A neutral vacant Se site (site 7 of 8) in TiSn2PtSe8 in P3m1, #156 (calculated in a cell of 36 atoms) was studied in B3LYP, where its computed largest energy gap near the Fermi level equals 0.832 eV and its computed electronic gap between occupied and empty levels equals 0.832 eV.

Si substituting for Al (site 3 of 3) in GaAl6N7 in Imm2 (8.33% Si) was studied in hybrid DFT (HSE06), where its computed largest energy gap near the Fermi level equals 4.214 eV and its computed electronic gap between occupied and empty levels equals 0.000 eV.

Within r²SCANh, substitutional Sc on the Al site in chalcopyrite AgAlS2 (with 25% scandium) is found to have a computed largest energy gap near the Fermi level of 3.131 eV and a computed electronic gap between occupied and empty levels of 3.131 eV. In experiments on undoped AgAlS2 (I-42d), the band gap is 3.13 eV (single crystal, room-temperature gap).

cinnabar (HgS) in P3_221, #154 was studied in DSH, where its computed largest energy gap near the Fermi level equals 2.357 eV and its computed electronic gap between occupied and empty levels equals 2.357 eV. In the lab, it shows a band gap of 2.0 eV (α (cinnabar, hexagonal)).

Within optB86b-vdW, substitutional Te on the S site (site 1 of 3) in Cu2ZnSnS4 in Pmn2_1, #31 (1 in every 16 substituted) is found to have a computed largest energy gap near the Fermi level of 0.493 eV and a computed electronic gap between occupied and empty levels of 0.021 eV.

Substitutional Cr on the Ta site in Ta2O5 in Pmmn, #59 (with 25% chromium) was studied in hybrid DFT (HSE06), where its computed largest energy gap near the Fermi level equals 2.283 eV, its computed electronic gap between occupied and empty levels equals 2.283 eV and its total magnetization of the cell equals 1 μB. Experimentally, undoped Ta2O5 (phase not stated) has a band gap of 4.0 eV (approximate).

Substitutional Pt on the Al site in 2H delafossite CuAlO2 (with 12.5% platinum) was studied in hybrid DFT (HSE06), where its computed largest energy gap near the Fermi level equals 2.257 eV and its computed electronic gap between occupied and empty levels equals 0.000 eV.

Within PBEsol+D3, substitutional F on the Cl site (2-fold site) in RbCl3 in R-3m, #166 (with 2.08% fluorine) is found to have a computed largest energy gap near the Fermi level of 1.567 eV and a computed electronic gap between occupied and empty levels of 1.567 eV.

Within hybrid DFT (HSE06), HPbOI in C2/m is found to have a computed largest energy gap near the Fermi level of 2.996 eV and a computed electronic gap between occupied and empty levels of 2.996 eV.

The neutral Se self-interstitial in W3MoS2Se6 in Cm, #8 (calculated in a cell of 24 atoms) was studied in DFT (LDA) (remark: doubtful: the cells may differ in a second way, such as a distortion that only some of them made, so their differences needn't come from the stated change), where its computed largest energy gap near the Fermi level equals 0.516 eV and its computed electronic gap between occupied and empty levels equals 0.516 eV.

Substitutional Mg on the Na site in Na4BeAlSi4O12Cl in I-4, #82 (1 in every 8 substituted) was studied in DFT-PBEsol, where its computed largest energy gap near the Fermi level equals 4.444 eV and its computed electronic gap between occupied and empty levels equals 0.000 eV.

Substitutional Mo on the Sn site in chalcopyrite ZnSnAs2 (1 in every 8 substituted) was studied in rMS-RPBEl, where its computed largest energy gap near the Fermi level equals 0.296 eV and its computed electronic gap between occupied and empty levels equals 0.296 eV. As measured, undoped ZnSnAs2 (I-42d) has a band gap of 0.7 eV (polycrystal, thermal gap from Arrhenius slope of high-temperature conductivity).